DFT results

PbZrS3 [Pnma] | PET-MAD-S 1.6 (machine-learned potential) | formation energy per atom: -1.40 eV/atom
ordered Sn0.5Si0.125Ge0.375O2 [Immm] | MACE-MPA-0 (machine-learned potential) | formation energy per atom: -1.86 eV/atom
B-Ta2O5, N_{O} defect (site 2 of 3), 10% N doping | DFT (PBEsol) | net μ_spin per cell: 1 μ_B | maximum atom-resolved spin moment: 0.449 μ_B
β-BaZn2As2 | DFT (PBEsol) | formation energy per atom: -0.66 eV/atom
rock-salt CdO(001) surface, film thickness 18.8 Å | optB86b-vdW | average DOS within approximately ±0.2 eV of the Fermi level: 0.222 states/eV per atom
graphite (C) [P63/mmc], sheet, 5 layers | DFT (PBEsol) (remark: doubtful) | E_vac − E_F: 4.39 eV; vs measured: C (graphene, P63/mmc): work function 4.34 eV (monolayer, film)
Li4PbSe2I2 [P4/mmm], neutral Pb vacancy, 36-atom cell, from the pure elements | DFT (PBEsol) | E_form: 2.55 eV
Li2Pd4ZnSn [R-3m], In_{Zn} defect, 1 in every 4 substituted | DFT (PBEsol) | energy of substitution: -0.21 eV
ordered MoS0.5Se1.5 [P3m1], Nb_{Mo} defect (next to 6 Se), 12.5% Nb doping | r2SCAN+D3(BJ) | a: 3.291 Å | c-axis lattice parameter: 12.70 Å | average distance from the dopant site to its 6 nearest neighbors: 2.552 Å | change in average atomic volume: 0.466 %
NaSbTe2 [R-3m], neutral Te_{Na} defect, supercell of 28 atoms | DFT (r2SCAN) | mean outward displacement of first-shell atoms from the defect site: -0.042 Å | maximum host-atom displacement: 0.098 Å
InVC2(11-20) surface [R3m], film thickness 8.5 Å | DFT (PBEsol) | ⟨d_NN⟩: 1.922 Å | film thickness (nucleus to nucleus): 7.111 Å | shortest interatomic contact: 1.779 Å
ordered In0.25Ga0.75As(010) surface [Cm], film thickness 4.1 Å | DFT (PBE) | computed energy gap: 1.80 eV; vs measured: In0.25Ga0.75As (alloy, F-43m): band gap 1.18 eV (film, strained on GaAs, optical measurement)
La2Sb [I4/mmm], (100) surface, 4.7 Å film | DFT (PBEsol) | average DOS within approximately ±0.2 eV of the Fermi level: 1.770 states/eV per atom
GaAl5N6 [Cm], neutral V_{Al} defect (site 5 of 5), relative to the pure elements, supercell of 36 atoms | DFT (PBE) (remark: doubtful: it includes the strain energy of another functional's geometry) | E_form: 9.20 eV
Zn3S2Se [Imm2], (100) surface, 7.6 Å film | SevenNet-0 (machine-learned potential) | surface formation energy: 0.40 J m-2
ordered Sn0.5Ge0.5Se0.5Te0.5(11-20) surface [R3m], film thickness 4.2 Å | DFT (PBE) (remark: doubtful: it includes the strain energy of another functional's geometry) | surface formation energy: 0.14 J m-2